Computed values

According to HSE06+D3, C6N12O16 in P21/c, monoclinic (1 GPa) has a longest distance from N to its first shell of neighbours of 1.402 Å and a change in volume of -6.225 %.
At the GW (G₀W₀@r²SCAN) level, Sn5S2Se2Te in R3m, rhombohedral (+1.6% biaxial strain parallel to (10-10), zero out-of-plane strain) shows a computed smallest direct gap of 0.351 eV.
At the HSE06+D3 level, Hf3ZrS8 in C2/m shows a density of 5.238 g/cm³ and a mean distance to the nearest neighbour of 2.535 Å.
According to vdW-DF2, Rh8Cu in I4/mmm has a volume of 15.2 Å³ per atom.
According to MACE-MPA-0 (machine-learned potential), LaTa2Si2C in P4/mmm, tetragonal has a formation energy of -0.66 eV per atom.
At the N12 level, LaSb in P4/mmm shows an elastic constant C44 of 10.86 GPa and a Poisson's ratio (Hill average) of 0.323.
At the HSE06+D3 level, SnCl3Br in Pmn21, orthorhombic (0.5 GPa) shows a longest distance from Cl to its first shell of neighbours of 2.293 Å.
At the r2SCAN level, YScTaNbO8 in P2 (+1% uniaxial strain along [100]) shows a longest distance from Y to its first shell of neighbours of 2.367 Å and a mean transverse strain of -0.522 %.
At the GLLB-SC level, zinc-blende CdSe in F-43m (+1.5% uniaxial strain along [111]) shows a computed smallest direct gap of 1.312 eV. When unstrained CdSe (sphalerite, F-43m) is measured, the band gap is 1.7 eV (300 K, direct).
At the HSE06 level, Pb3O4 in Pbam, orthorhombic shows a mean electron effective mass of 0.47 electron masses.
According to r2SCAN, Rb2CuAuCl2Br4 in I4/mmm (at 0.5 GPa) has a volume of 29.3 Å³ per atom.
According to r2SCAN, PdSe2 in Pa-3 (at 15 GPa) has a volume of 17.9 Å³ per atom. As measured, PdSe2 (Pbca) at ambient pressure has a volume of 21.20 Å³/atom (diffraction).